Q: What does HISS+SOC give for Al2S2Se in Cc?
A: The calculated direct band gap is 4.603 eV, the harmonic mean of the directional hole effective masses is 1.565 m₀, the shear modulus (VRH average) is 23.84 GPa, the aggregate Young's modulus Y (VRH) is 57.36 GPa, the ν (Hill average) is 0.203 and the isotropic aggregate VP is 4.755 km s⁻¹.

Task: estimate the r2SCAN result for rhombohedral Pb4S3Se in R3m (remark: doubtful: the cells may differ in a second way, such as a distortion that only some of them made, so their differences needn't come from the stated change).
Answer: calculated band gap 1.60 eV

Task: estimate the HSE06 result for orthorhombic scandium orthoaluminate in Pmc2_1 (on the lattice of YAlO3).
Answer: calculated direct band gap 5.272 eV

Task: estimate the PBEsol result for vacancy-ordered double perovskite Rb2SeBr6 in Fm-3m.
Answer: min. optical phonon freq. at Γ (imag. as negative) 16.65 cm⁻¹

Q: What does OFR2 give for tetragonal Cu5AuIn2 in I4/mmm (remark: doubtful: it includes the strain energy of another functional's geometry)?
A: The ΔEf is 0.00 eV/atom.

Task: estimate the PET-MAD-S 1.6+D3(BJ) (machine-learned potential) result for tetragonal Cs2CaH2F2 in I4/mmm (at 1 GPa) (remark: without LO-TO splitting).
Answer: maximum zone-center phonon frequency (no LO-TO splitting) 1018 cm⁻¹

Task: estimate the r2SCAN result for tetragonal TiMg in P4/nmm.
Answer: mean atomic volume 19.4 Å3/atom

Task: estimate the MACE-MPA-0 (machine-learned potential) result for cubic Ti3Ru in Fm-3m.
Answer: total-energy difference E − E_Immm 100.6 meV per atom

Task: estimate the SevenNet-l3i5 (machine-learned potential) result for Sr4TeSe3 in P4/mmm (remark: without LO-TO splitting).
Answer: maximum zone-center phonon frequency (no LO-TO splitting) 141 cm⁻¹

Task: estimate the r2SCAN result for cubic MgY3C in Pm-3m.
Answer: cell length a 4.994 Å, ρ 4.040 g/cc and nearest-neighbor distance averaged over all atoms 2.704 Å

Q: What does PET-OMat-S (machine-learned potential) give for rhombohedral Nb4Pt in R-3m?
A: The C44 is 60.18 GPa, the ν (Hill average) is 0.357, the isotropic aggregate VP is 5.002 km s⁻¹, the vt (polycrystal) is 2.359 km s⁻¹ and the θD from elastic constants is 303.3 K.

Task: estimate the PBEsol+D3(BJ) result for rhombohedral SrMgS2O8 in R-3.
Answer: calculated band gap 6.33 eV

Q: What does OFR2 give for rhombohedral Co3NiTe8 in R-3?
A: The average DOS within approximately ±0.4 eV of the Fermi level is 0.690 states/eV per atom.

Task: estimate the HSE06 result for super-Cmcm indium(III) antimonide (-1.2% uniaxial strain along [100]).
Answer: mean atomic volume 27.8 Å3/atom
As measured, unstrained InSb (F-43m) has a volume of 33.85 Å³/atom (diffraction).

Q: What does LDA give for HgCd4Se2Te3 in R3m (remark: doubtful: it includes the strain energy of another functional's geometry)?
A: The ΔEf is -0.33 eV/atom.

Q: What does rev-vdW-DF2 give for monoclinic AlBN2 in Cm (+0.75% biaxial strain in the (001) plane)?
A: The calculated direct band gap is 3.481 eV.

Task: estimate the optB86b-vdW result for monoclinic BaCaCu2AsP in C2/m.
Answer: calculated band gap 0.00 eV

Task: estimate the PBEsol result for In5Si in P2/m.
Answer: average DOS within approximately ±0.4 eV of the Fermi level 0.476 states/eV per atom and highest Γ-point phonon frequency of the simulation cell 212.9 cm⁻¹

Task: estimate the LDA result for Zr2SSeTe2 in P3m1.
Answer: average DOS within approximately ±0.2 eV of the Fermi level 0.266 states/eV per atom

Task: estimate the LDA result for tetragonal Au2CuPS4 in I-4.
Answer: ΔEf -0.15 eV/atom

Task: estimate the HSE06+BSE result for monoclinic SrZrAs2O8 in C2/m.
Answer: EB of the lowest-lying direct exciton 0.900 eV, lowest bright exciton energy 4.581 eV and refractive index n at 589 nm with electron-hole interaction 1.885

Task: estimate the WC result for InAlS2 in C2/c.
Answer: calculated band gap 0.32 eV

Q: What does r2SCAN give for monoclinic Cs3KAuI2Cl in Pm?
A: The ΔEf is -1.55 eV/atom.

Task: estimate the PBEsol+DMFT result for Fe8B3C in P422.
Answer: largest long-lived d-shell local moment in the paramagnetic state 1.042 μ_B, highest instantaneous on-site magnetic moment of the d electrons 2.020 μ_B and quasiparticle mass enhancement factor m*/mb 2.358